When ordered Zr0.75Ti0.25O2 (Amm2, #38) (under 4 GPa pressure) is calculated with HSEsol, the calculated energy gap is 4.34 eV. When a 2D form of GaBCO is calculated with DFT (LDA) (remark: doubtful), the electron affinity (EA) is 5.20 eV. In the lab, Si0.5Ge0.5 (diamond-type random alloy, Fd-3m) shows a highest zone-centre phonon of 490 cm⁻¹ (film, 300 K, Raman scattering). When wurtzite Si0.5Ge0.5 is calculated with rSCAN (remark: without LO-TO splitting), the highest optical phonon frequency at Γ is 416 cm-1. Experiment gives ZrS (P4/nmm) a volume of 19.88 Å³/atom (diffraction). When zirconium monosulfide (ZrS) (P4/nmm, #129) is calculated with MS2, the cell volume per atom is 17.8 A^3/atom. In the lab, AlN (F-43m) shows a band gap of 5.4 eV (zincblende, 298 K). We ran WC on aluminium nitride (AlN) (F-43m, #216) and found that its calculated energy gap is 3.18 eV. We ran rigid-ion Morse (force field) on Zn3Mg4O7 (R3m, #160) and found that its cell volume per atom is 9.3 A^3/atom. In experiments on MnS (α, Fm-3m), the ordered moment is 5 μB (for Mn, 4.2 K). When manganese monosulfide (MnS) (P6_3/mmc, #194) is calculated with WC, the highest spin moment of any atom is 3.839 Bohr magnetons. When a 2D form of NbSeSBr2 is calculated with PBE0@PBE, the calculated minimum vertical band gap is 3.075 eV. When Re2Mo2S7Se (P3m1, #156) is calculated with PBE+D3(BJ), the cell volume per atom is 17.3 A^3/atom. When ordered CdS0.5Se0.5 (P3m1, #156) (+1.5% [0001] uniaxial strain) is calculated with DFT (PBE), the cell volume per atom is 28.1 A^3/atom. When rhombohedral perovskite lanthanum aluminum oxide ((11-20)-plane biaxial strain: +2%) is calculated with DFT (LDA), the perpendicular strain ε_⊥ along the (11-20) normal is -1.329 %. When AlCu (P-6m2, #187) (-1.5% [0001] uniaxial strain) is calculated with DFT (PBE), the electronic density of states near the Fermi level (within about 0.2 eV) is 0.249 states/eV per atom, the average band velocity magnitude at E_F is 8.608 10⁵ m/s, the total energy per atom referenced to zero strain is 2.029 meV/atom and the uniaxial tensile stress (negative in compression) is -3.140 GPa. When Bi2Te3-type diindium tritelluride is calculated with PBE+D3(BJ), the electronic density of states near the Fermi level (within about 0.2 eV) is 0.269 states/eV per atom. We ran DFT (PBEsol) on LaFeZn2 (P4/mmm) (remark: not the ground state) and found that its crystallographic density D_x is 7.650 g cm⁻³, its avg. NN distance r_NN is 2.681 angstrom, its a is 3.190 angstrom, its lattice parameter c is 6.944 angstrom and its mean Fe-site bond distance (CN = 8) is 2.576 angstrom. We ran PBE+U on Ag3V4YO12 (C2/m, #12) and found that its cell volume per atom is 11.1 A^3/atom. We ran DFT (PBE) on TiWRu2 (P4/mmm) (on the lattice of TiNbRu2) and found that its electronic density of states near the Fermi level (within about 0.2 eV) is 0.963 states/eV per atom and its average band velocity magnitude at E_F is 3.134 10⁵ m/s. When Ag3AsSe4 (I-42m, #121) is calculated with DFT (LDA) (remark: doubtful: it includes the strain energy of another functional's geometry), the heat of formation is 0.06 eV atom⁻¹. When iron tetraboride (FeB4) (Pnnm, #58) (under 2.5 GPa pressure) is calculated with DFT (PBEsol), the distance from Fe to its farthest first-shell neighbor is 2.226 angstrom and the volume strain ε_V is -0.851 %. When lutetium scandium oxide (LuScO3) (P3m1, #156) is calculated with SevenNet-0 (machine-learned potential), the lowest optical phonon frequency at Γ (imaginary shown as negative) is 133.7 cm-1. When ordered Zr0.2Ti0.8N (I4/m, #87) (+2.4% [100] uniaxial strain) is calculated with PET-MAD-S 1.6 (machine-learned potential), the total energy per atom referenced to zero strain is 6.992 meV/atom and the uniaxial tensile stress (negative in compression) is 9.174 GPa. Experimentally, unstrained NbNaS2 (P63/mmc) has a volume of 17.81 Å³/atom (diffraction). When NbNaS2 (P6_3/mmc, #194) ((10-10)-plane biaxial strain: +1.5%) is calculated with DFT (PBEsol), the cell volume per atom is 18.0 A^3/atom. We ran DFT (PBE) on KCsH4SO5 (Cm, #8) (remark: doubtful) and found that its reciprocal of the direction-averaged inverse hole effective mass is 3.616 m_e. When a 2D form of tin diiodide (SnI2) is calculated with hybrid DFT (HSE06), the calculated energy gap is 2.67 eV. When ZrHfScLiO6 (I-4, #82) is calculated with SevenNet-l3i5 (machine-learned potential) (remark: without LO-TO splitting), the highest optical phonon frequency at Γ is 821 cm-1.